Calculated properties

crystal, symmetry, system, method, remark, result, experimental value
NaMg4Sn2, P42/mnm, -, r2SCAN, -, enthalpy of formation -0.2 eV/atom, -
NdZnSbO, P4/nmm, -, Boltzmann equation in r²SCAN, -, "coherence fraction κ_C/(κ_P + κ_C) at 300 K from r2SCAN BTE calculations 4.00 %; κ_ph anisotropy ratio (max/min, 300 K, r2SCAN-BTE) 2.09; minimum over directions of the lattice thermal conductivity κ_l at 300 K from r2SCAN Boltzmann transport 1.98 W/mK; r2SCAN BTE mode-averaged phonon linewidth normalized by frequency at 300 K 2.50 %; directionally averaged lattice thermal conductivity κ_L at 300 K from the r2SCAN phonon BTE 3.42 W/mK; average lattice thermal conductivity at 300 K for a grain size of 20 nm (r2SCAN) 1.87 W/mK", -
Hf5N4, "R-3m, rhombohedral", -, r2SCAN, -, resistivity ρ at 300 K 79 μΩ cm, -
AgCd2GaSe2S2, Cm, -, r²SCAN's bands fitted to HSE06's (with spin-orbit coupling), -, input bandgap (HSE06+SOC) 0.96 eV, -
BaZn2Sb2, Pnma, (010) surface, r2SCAN, -, surface formation energy 0.5 J/m^2, -
SrPtZn, "Pnma, orthorhombic", -, LDA, -, enthalpy of formation -0.7 eV/atom, -
Y3VO6, "Cmc2_1, orthorhombic", (110) slab, r2SCAN, -, ionisation energy 2.4 eV, -
Ga2TiO5, "Cmcm, orthorhombic", -, HSEsol, -, volume 11 Å3/atom, -
Zr2Si, I4/mcm, (312) surface, r2SCAN, -, vacuum work function 3.7 eV, -
BaCu2Se2, I4/mmm, -, r2SCAN, -, computed minimum direct band gap 0.69 eV, "BaCu2Se2 (Pnma): optical gap 1.8 eV (roughly, at room temperature, by optical transmission and diffuse reflectance, on a polycrystal)"
ZrNb2W, "Fm-3m, cubic", -, G₀W₀@r²SCAN, -, inelastic lifetime τ of 2 eV electrons in the G0W0 approximation 6.85 fs; λ_IMFP of electrons at an energy of 2 eV (G0W0) 3.9 nm; λ_IMFP of electrons at an energy of 5 eV (G0W0) 0.7 nm; τ_h at 2 eV (G₀W₀) 3.4 fs; G0W0 hole inelastic mean free path at 2 eV 1.3 nm, -
CaHfNi2, "Fm-3m, cubic", -, r2SCAN, -, enthalpy of formation 0.0 eV/atom, -
ErFe2Al, "Pmma, orthorhombic", -, "r²SCAN+DMFT at 600 K with a fixed double counting, paramagnetic, with an assumed rate for phonons", -, ρ_DMFT(600 K) 117 μΩ cm; thermopower at 600 K from DMFT -6.7 uV/K, -
Fe(SeO3)F, P21/c, "temperature: 300, mass of: F, mass: 300.0", "Boltzmann equation in r²SCAN+U, with F's mass set to 300", -, "average frequency-normalised phonon broadening at 300 K from Boltzmann transport in r2SCAN+U with a modified mass for one element 2.31 %; off-diagonal fraction of the phonon thermal conductivity at 300 K in an r2SCAN+U BTE calculation with the mass of one atomic species changed 9.40 %; 4ph share of the total scattering rate of heat-carrying phonons at 300 K (r2SCAN+U phonon BTE, mass substitution on one element) 11.6 %; mean free path above which phonons carry half of the heat at 300 K (Boltzmann transport equation, r²SCAN+U, altered mass for one element) 69.5 nm", -
CuRhSnS4, "P4_122, tetragonal", -, r2SCAN, -, bulk elastic modulus 97 GPa, -
rhombohedral perovskite LaCuO3, -, (10-17) slab, r²SCAN+U, may be polar, surface formation energy 1.4 J/m^2, -
antiperovskite Sr3SnO, "Pm-3m, cubic", (210) slab, r2SCAN, -, surface formation energy 0.9 J/m^2, -
magnesium metagermanate ilmenite, -, -, r²SCANh, -, electronic contribution to the dielectric constant 3.27; frequency of the softest optical mode at the Brillouin-zone center 209 cm^-1; ω_max(Γ) with LO–TO splitting 774 cm^-1, -
monoclinic aluminum niobate, -, "temperature: 300, mass of: Al, mass: 87.6", "Boltzmann equation in r²SCAN, with Al's mass set to 87.6", -, "directionally averaged κ_L at 300 K from the r2SCAN phonon BTE with one element's mass altered 14.36 W/mK; largest eigenvalue of κ_lat (r2SCAN, phonon BTE, T = 300 K, one element's mass altered) 16.57 W/mK; lattice thermal conductivity along the least conductive direction at 300 K (BTE, r2SCAN, one element's atomic mass modified) 12.37 W/mK; ratio of maximum to minimum directional lattice thermal conductivity at 300 K from the Boltzmann transport equation with r2SCAN and an altered atomic mass for one element 1.34; mean phonon thermal conductivity of the isotopically pure crystal at 300 K from the Boltzmann transport equation in r2SCAN, with the mass of one element altered 14.37 W/mK; mean phonon Γ/ω at 300 K (r2SCAN BTE, atomic mass of one species altered) 1.37 %", -
spinel zinc ferrite, "Fd-3m, cubic", -, HSE06, -, "Λ_50 at 300 K (phonon BTE, HSE06) 144.7 nm; fraction of the scattering of heat-carrying phonons arising from four-phonon (4ph) processes in an HSE06 Boltzmann transport calculation at 300 K 6.6 %", -
Y4Pd3Ga16, P4/mmm, -, r2SCAN, -, enthalpy of formation -0.6 eV/atom, -
HfSnO4, "Pmma, orthorhombic", (102) slab, r2SCAN, -, surface formation energy 1.5 J/m^2, -
barium nickel tungstate, "Fm-3m, cubic", -, HSE06, -, computed E_gap 4.6 eV, "band gap 3.2 eV (powder, UV-visible diffuse reflectance)"
zinc-blende magnesium sulfide, -, -, r2SCAN, -, enthalpy of formation -1.7 eV/atom, MgS (Fm-3m): formation enthalpy -346 kJ/mol (298.15 K)